First-principles data

GaAlB2P4 (Amm2) (keeping the GaAlB2As4 lattice) was studied in HSE06 (remark: without LO-TO splitting), where its top optical phonon equals 617 cm⁻¹. Cd3PBrI2 (Pm) ([010] axis strained uniaxially by +0.75%) was studied in GGA-PBEsol (remark: without LO-TO splitting), where its top optical phonon equals 346 cm⁻¹. Within PET-OMat-S (machine-learned potential), Cs4BaSr3Bi4 (I-42m) (remark: without LO-TO splitting) is found to have a top optical phonon of 125 cm⁻¹. Within GGA-PBEsol, LuAuSSe (R-3m) (keeping the LuAgSSe lattice) (remark: without LO-TO splitting) is found to have a top optical phonon of 292 cm⁻¹. Within MACE-MPA-0 (machine-learned potential), Ce4Mn4SiGe3 (I4mm) (at 15 GPa) (remark: without LO-TO splitting) is found to have a top optical phonon of 390 cm⁻¹. Within GGA-PBEsol, Sr4S3Se (Pm-3m) (remark: without LO-TO splitting) is found to have a top optical phonon of 200 cm⁻¹. Bi4S5Te (C2/m) was studied in GGA-PBEsol (remark: without LO-TO splitting), where its top optical phonon equals 273 cm⁻¹. Within r²SCAN, W3V (P4/mmm) (remark: without LO-TO splitting) is found to have a top optical phonon of 297 cm⁻¹. Rb2HgSiSe4 (I-42m) was studied in BLYP (remark: without LO-TO splitting), where its top optical phonon equals 369 cm⁻¹. AgPbBi (C2/m) was studied in HSE06 (remark: doubtful: the cells may differ in a second way, such as a distortion that only some of them made, so their differences needn't come from the stated change; without LO-TO splitting), where its top optical phonon equals 113 cm⁻¹. Within r2SCAN+D4, Rb2K3AgO2Te (Pmm2) (remark: without LO-TO splitting) is found to have a top optical phonon of 539 cm⁻¹. TaPtAl (F-43m) was studied in PET-MAD-S 1.6 (machine-learned potential) (remark: without LO-TO splitting), where its top optical phonon equals 295 cm⁻¹. CaSb2 (Cmcm) was studied in GGA-PBEsol (remark: without LO-TO splitting), where its top optical phonon equals 194 cm⁻¹. Within PET-OMAD-S (machine-learned potential), La3Bi2Se (Immm) (remark: without LO-TO splitting) is found to have a top optical phonon of 154 cm⁻¹. SrAgZnSi2 (I-4m2) was studied in HSE12s (remark: without LO-TO splitting), where its top optical phonon equals 420 cm⁻¹. Within GGA-PBEsol, InAlP2 (Pmm2) (remark: without LO-TO splitting) is found to have a top optical phonon of 440 cm⁻¹. Within GGA-PBEsol, CdAlSiN3 (P21) (+1.5% biaxial strain in the (100) plane) (remark: without LO-TO splitting) is found to have a top optical phonon of 872 cm⁻¹. CdGa2GeAs4 (I-42m) (keeping the CdGa2SnAs4 lattice) was studied in GGA-PBEsol (remark: without LO-TO splitting), where its top optical phonon equals 241 cm⁻¹. SiC (P3m1) (+3% biaxial strain parallel to (11-20)) was studied in GFN1-xTB (tight binding) (remark: without LO-TO splitting), where its top optical phonon equals 705 cm⁻¹. When unstrained SiC (3-layer polytype, F-43m) is measured, the highest zone-centre phonon is 795 cm⁻¹ (Raman). Within PET-MAD-S 1.6 (machine-learned potential), Y2AlInO6 (Cm) (-3% biaxial strain in (100), no Poisson relaxation) (remark: without LO-TO splitting) is found to have a top optical phonon of 805 cm⁻¹. Within HISS, Ba2Mg3Ge (R-3m) (remark: without LO-TO splitting) is found to have a top optical phonon of 274 cm⁻¹. Within MACE-MPA-0 (machine-learned potential), NaCeS2 (R-3m) (keeping the NaCeSe2 lattice) (remark: without LO-TO splitting) is found to have a top optical phonon of 213 cm⁻¹. Within PET-OMat-S (machine-learned potential), MoPt3Al2 (P4/mmm) (remark: without LO-TO splitting) is found to have a top optical phonon of 324 cm⁻¹. H2Cd2O3 (P-3m1) was studied in rVV10 (remark: without LO-TO splitting), where its top optical phonon equals 3631 cm⁻¹. La3CoSn (Pm-3m) was studied in LDA (remark: without LO-TO splitting), where its top optical phonon equals 152 cm⁻¹. AuBr3 (P-1) (at 4.5 gigapascals) was studied in HSE06+D3 (remark: without LO-TO splitting), where its top optical phonon equals 269 cm⁻¹. Within PET-OMAD-S (machine-learned potential), ScGe2 (Cmcm) ([001] axis strained uniaxially by +1.2%) (remark: without LO-TO splitting) is found to have a top optical phonon of 266 cm⁻¹. Within r²SCAN, Zr4W (I4/m) (remark: without LO-TO splitting) is found to have a top optical phonon of 195 cm⁻¹. InGa2PAs2 (I-4m2) was studied in GGA-PBEsol (remark: without LO-TO splitting), where its top optical phonon equals 334 cm⁻¹. Within r2SCAN+D3(BJ)-ATM, YSeO3F (P2_1/m) ([100] axis strained uniaxially by +0.75%) (remark: without LO-TO splitting) is found to have a top optical phonon of 867 cm⁻¹. Within SevenNet-l3i5 (machine-learned potential), BaTa2O6 (P-31m) (remark: without LO-TO splitting) is found to have a top optical phonon of 732 cm⁻¹. Within HSE06, Cd2AsI (I-42d) (at 3 gigapascals) (remark: without LO-TO splitting) is found to have a top optical phonon of 265 cm⁻¹.